{"formula": "MgCd2SSe2", "sg": "P-3m1, No. 164", "xc": "GGA-PBE", "average volume per atom [Å3/atom]": 21.8}
{"formula": "SnSiSe4", "sg": "Fmm2", "xc": "MACE-MPA-0 (machine-learned potential)", "average volume per atom [Å3/atom]": 33.9}
{"formula": "gray tin (Sn)", "xc": "GGA-PBE", "average volume per atom [Å3/atom]": 36.5, "observed": "volume 34.19 Å³/atom (diffraction)"}
{"formula": "In2Al2N3As", "sg": "Cm, No. 8", "case": "[010] axis strained uniaxially by +1.2%", "xc": "LDA", "average volume per atom [Å3/atom]": 15.0}